{"formula": "rhombohedral Ca2NBr", "sg": "R-3m", "case": "biaxially strained by +0.75% in the (0001) plane", "experiment": "unstrained Ca2NBr (R-3m): a = 3.717, c = 21.558 Å", "xc": "PBEsol", "lattice constant a [Å]": 3.690, "lattice constant c [Å]": 20.35, "density [g/cm³]": 3.614, "mean distance to the nearest neighbour [Å]": 2.598, "shortest distance from Br to its first shell of neighbours [Å]": 3.054, "longest distance from Br to its first shell of neighbours [Å]": 3.054}
{"formula": "monoclinic Ga2O3", "case": "biaxially strained by +2% in the (001) plane", "experiment": "unstrained Ga2O3 (β, C2/m): smallest direct gap = 4.9 eV (ARPES)", "xc": "HSE06@PBE", "computed smallest direct gap [eV]": 3.320}
{"formula": "CdTe", "experiment": "band gap = 1.5 eV (bulk)", "xc": "HSE06", "computed band gap [eV]": 1.46}
{"formula": "tetragonal PdRb2Br4", "sg": "P4/mmm", "xc": "PBEsol", "formation energy [eV per atom]": -1.30}
{"formula": "trigonal GeSi2C2Sn", "sg": "P3m1", "xc": "rev-vdW-DF2", "formation energy [eV per atom]": 0.07}
{"formula": "perovskite KZnF3", "sg": "Pm-3m", "case": "+1% uniaxial strain along [001]", "xc": "PBE+D3", "energy relative to the unstrained cell [meV/atom]": 0.372, "uniaxial stress, positive in tension [GPa]": 0.834}
{"formula": "rhombohedral Ti4WC5", "sg": "R-3m", "xc": "PBEsol", "formation energy [eV per atom]": -0.76}
{"formula": "tetragonal Nb3Sr2BaO9", "sg": "P4/mmm", "case": "biaxially strained by +2.4% in the (110) plane", "xc": "PBE", "density of states within about 0.4 eV of the Fermi level [states/eV per atom]": 0.256, "mean in-plane stress, positive in tension [GPa]": 6.562}
{"formula": "Fe2Co2Ni", "sg": "R3m", "case": "-1.5% uniaxial strain along [11-20]", "xc": "LDA", "net magnetic moment [μB per atom]": 1.62}
{"formula": "GaNbO4", "sg": "P-4m2", "xc": "GW (G₀W₀@PBEsol)", "computed smallest direct gap [eV]": 3.690}
{"formula": "BeHgZn2Te4", "sg": "I-42m", "xc": "PET-OMat-S+D3(BJ) (machine-learned potential)", "shear modulus (Hill average) [GPa]": 21.88, "Young's modulus (Hill average) [GPa]": 57.18, "highest zone-centre vibration of the computed cell [cm⁻¹]": 446.4, "energy relative to the Pmm2 order with 29% unlike pairs [meV/atom]": -0.231}
{"formula": "L12 Pt3Ni", "sg": "Pm-3m", "xc": "CHGNet 0.3.0 (machine-learned potential)", "remark": "not the ground state", "volume [Å³ per atom]": 14.7}
{"formula": "cubic AlCo2Ru", "sg": "Fm-3m", "xc": "LDA", "computed band gap [eV]": 0.00}
{"formula": "trigonal Pt4SSe4Te3", "sg": "P3m1", "case": "(0001) in-plane biaxial strain of +1.5%, no out-of-plane cell relaxation", "xc": "PBE", "remark": "doubtful: the average over energy may be far from the value at the Fermi level itself, and can even change the other way", "density of states within about 0.4 eV of the Fermi level [states/eV per atom]": 0.316}
{"formula": "low cristobalite (SiO2)", "experiment": "SiO2 (P42/mnm): optical gap = 8.75 eV (single crystal, 290 K, optical absorption threshold)", "xc": "PBE", "computed smallest direct gap [eV]": 5.504}
{"formula": "RuCo2Ni2Si10", "sg": "R-3m", "case": "+2% biaxial strain in the (0001) plane, other dimensions held", "xc": "PBE", "density of states within about 0.4 eV of the Fermi level [states/eV per atom]": 0.308, "energy relative to the unstrained cell [meV/atom]": 12.01, "mean in-plane stress, positive in tension [GPa]": 6.670}
{"formula": "GaSb", "case": "+1% [110] uniaxial strain", "xc": "PBE", "energy relative to the unstrained cell [meV/atom]": 0.568, "uniaxial stress, positive in tension [GPa]": 0.704}
{"formula": "ReMoWS6", "case": "freestanding sheet, in-plane uniaxial ε = -1.2%, ⊥ shortest lattice translation", "xc": "r2SCAN", "transverse strain in the plane [%]": 0.502}
{"formula": "cubic Rh2CaO4", "sg": "Fd-3m", "case": "+4.5% [111] uniaxial strain", "xc": "HSE06@PBE", "computed smallest direct gap [eV]": 2.896}
{"formula": "triclinic ZrHf3O8", "sg": "P1", "xc": "PBEsol", "lattice constant a [Å]": 5.091, "lattice constant b [Å]": 5.172, "lattice constant c [Å]": 5.258, "density [g/cm³]": 9.183, "mean distance to the nearest neighbour [Å]": 2.070, "shortest distance from Zr to its first shell of neighbours [Å]": 2.049}
{"formula": "hexagonal Al2Co3Ni3", "sg": "P-6m2", "case": "lattice fixed to that of Ir3Co3Al2", "xc": "LDA", "density of states within about 0.2 eV of the Fermi level [states/eV per atom]": 1.566, "spin polarisation near the Fermi level [%]": -78.55, "largest spin moment on one atom [μB]": 1.166}
{"formula": "orthorhombic GaInAsSb", "sg": "Pmm2", "case": "(001) in-plane biaxial strain of +3%, no out-of-plane cell relaxation", "xc": "PET-MAD-S 1.6 (machine-learned potential)", "remark": "without LO-TO splitting", "highest zone-center phonon frequency [cm⁻¹]": 210}
{"formula": "trigonal SnSiO4", "sg": "P321", "case": "lattice fixed to that of GeSiO4", "xc": "MS2", "computed smallest direct gap [eV]": 2.684}
{"formula": "orthorhombic Bi2PbPt4Sb", "sg": "Pmm2", "case": "biaxially strained by +3% in the (001) plane", "xc": "PBE", "density of states within about 0.2 eV of the Fermi level [states/eV per atom]": 0.508, "mean in-plane stress, positive in tension [GPa]": 3.773}
{"formula": "rhombohedral SnCdSb2", "sg": "R3m", "case": "+1.5% [1-100] uniaxial strain", "xc": "MACE-MPA-0 (machine-learned potential)", "volume [Å³ per atom]": 36.1}
{"formula": "rhombohedral Hg5S3Se2", "sg": "R3m", "case": "biaxially strained by -1% in the (0001) plane", "xc": "Stillinger-Weber (force field)", "energy relative to the unstrained cell [meV/atom]": 1.692, "mean in-plane stress, positive in tension [GPa]": -1.035}
{"formula": "tetragonal ZnPbSTe", "sg": "P4/mmm", "case": "at 1 GPa", "xc": "LDA+SOC", "computed band gap [eV]": 0.00}
{"formula": "alpha-Fe2O3", "sg": "R-3c", "case": "AFM, alternating (10-10) planes", "experiment": "Fe2O3 (α, R-3c): ordered moment = 4.9 μB (for Fe)", "xc": "HSE06", "largest spin moment on one atom [μB]": 4.152}
{"formula": "RbInZr2O6", "sg": "I-42m", "case": "at 2 GPa", "xc": "HSE06@PBE", "computed band gap [eV]": 3.20}
{"formula": "C11b CuHf2", "experiment": "volume = 18.64 Å³/atom (diffraction)", "xc": "r2SCAN", "volume [Å³ per atom]": 18.5}
{"formula": "hexagonal AlNb", "sg": "P-6m2", "xc": "r2SCAN", "remark": "without LO-TO splitting", "highest zone-center phonon frequency [cm⁻¹]": 342}
{"formula": "cubic BAs", "sg": "F-43m", "case": "lattice fixed to that of BP", "xc": "GLLB-SC", "mean electron effective mass [electron masses]": 0.28}